| compound | space group | case | functional | remark | result | expt. |
|---|---|---|---|---|---|---|
| LaGa3(BO3)4 | R32 | positive charge carriers (holes) | r2SCAN + SOC | The holes are so heavy that they may hop rather than move in bands, which the calculation assumes | Seebeck coefficient S at T = 900 K and doping concentration 1e+18 cm⁻³ 805 μV/K; Seebeck coefficient S at T = 900 K and doping concentration 1e+19 cm⁻³ 607 μV/K; Seebeck coefficient S at T = 900 K and doping concentration 1e+20 cm⁻³ 408 μV/K; Seebeck coefficient S at T = 900 K and doping concentration 1e+21 cm⁻³ 205 μV/K | - |
| lead diselenide (PbSe2) | I4/mcm | Se 3d5/2 core level | HSE06 hybrid DFT | The crystal has few states at the Fermi level, so the lifted electron may raise that level in the supercell, and the energy with it. In r2SCAN such crystals' lines lay up to 0.8 eV above those with the electron taken out | core-electron binding energy (CEBE) measured from the Fermi level 53.81 eV | - |
| Nb2FePtSn2 | I-42d | - | r2SCAN meta-GGA | - | rms vibrational amplitude of tin in the c direction at 298 K 0.065 angstrom; rms displacement of Sn perpendicular to c at 298 K 0.065 angstrom | - |
| Si2Se | Cmcm | at 600 K | r2SCAN+rVV10 | - | median group velocity of heat-carrying phonons along the direction of lowest thermal conductivity 1.5 km s⁻¹; median τph (heat carriers, lowest-κ direction) 38 ps | - |
| half-Heusler magnesium silver antimonide | - | positive charge carriers (holes) | r2SCAN + SOC | The undoped crystal's own electrons and holes change the coefficient by 10 μV/K or more up to 10²¹ per cm³ at 300 K, up to 10²¹ at 600 K and up to 10²¹ at 900 K, and the second set's often at heavier doping and lower temperature too. Those values hang on the overlap, and on giving electrons and holes the same relaxation time. r2SCAN can close a real gap. HSE06 gives these bands no gap | Seebeck coefficient S at T = 900 K and doping concentration 1e+18 cm⁻³ 0 μV/K; Seebeck coefficient S at T = 900 K and doping concentration 1e+19 cm⁻³ 0 μV/K; Seebeck coefficient S at T = 900 K and doping concentration 1e+20 cm⁻³ 3 μV/K; Seebeck coefficient S at T = 900 K and doping concentration 1e+21 cm⁻³ 23 μV/K | - |
| Ba3As2O6 | P-1 | - | r2SCAN meta-GGA | - | frequency of the strongest IR mode 641 cm^-1; absolute infrared intensity of the most intense band 775 km/mol; total intensity of the IR-active modes 6376 km/mol; max. polar LO freq. 752 cm^-1 | - |
| SrAg2GeS4 | I222 | - | HSE06 + SOC | - | ni at 900 K 3.5e+15 cm⁻³ | - |
| MgSi23 | Pm-3n | - | r2SCAN meta-GGA | - | average on-site IFC (Mg) 11 N/m; average on-site IFC (Si) 198 N/m | - |
| SnGe3Te4 | R3m | Te 3d core level, reference: NiTe2, in space group 164 | r2SCAN meta-GGA | - | VBM-referenced binding energy (BE) 573.09 eV; BE shift 0.47 eV; initial-state BE shift 0.08 eV; core-level shift due to final-state effects 0.40 eV | - |
| Sr2LaF7 | P3m1 | - | r2SCAN meta-GGA | - | frequency of the strongest IR mode 174 cm^-1; absolute infrared intensity of the most intense band 799 km/mol; total intensity of the IR-active modes 2573 km/mol; max. polar LO freq. 447 cm^-1 | - |
| LaAgOSe | P4/nmm | at 300 K | r2SCAN meta-GGA | - | median group velocity of heat-carrying phonons along the direction of lowest thermal conductivity 2.1 km s⁻¹; median τph (heat carriers, lowest-κ direction) 15 ps | - |
| Hf3N4 | C2/m | - | r2SCAN meta-GGA | - | vibrational Helmholtz free energy at 50 K 67 meV atom⁻¹; vibrational Helmholtz free energy at 100 K 66 meV atom⁻¹; vibrational Helmholtz free energy at 200 K 56 meV atom⁻¹; vibrational Helmholtz free energy at 298 K 38 meV atom⁻¹; vibrational Helmholtz free energy at 600 K -50 meV atom⁻¹; vibrational Helmholtz free energy at 1000 K -222 meV atom⁻¹ | - |
| ThNiSi | I4_1md | - | r2SCAN meta-GGA | - | resistivity at 300 K with current parallel to a 71 micro-ohm cm; resistivity ρc at T = 300 K 99 micro-ohm cm | - |
| Cu2CdSiTeS3 | Cm | - | r2SCAN meta-GGA | - | cell volume per atom 21.1 Å³/atom | - |
| TiSb(PO4)3 | R3c | - | r2SCAN meta-GGA | signs depend on the cell's orientation | nonlinear optical coefficient d33 2.78 pm/V; nonlinear optical coefficient d22 -1.76 pm/V; nonlinear optical coefficient d31 -1.25 pm/V | - |
| Sr2PbO4-type cadmium orthostannate | - | - | r2SCAN meta-GGA | - | cell volume per atom 12.7 Å³/atom | volume 12.51 Å³/atom (diffraction) |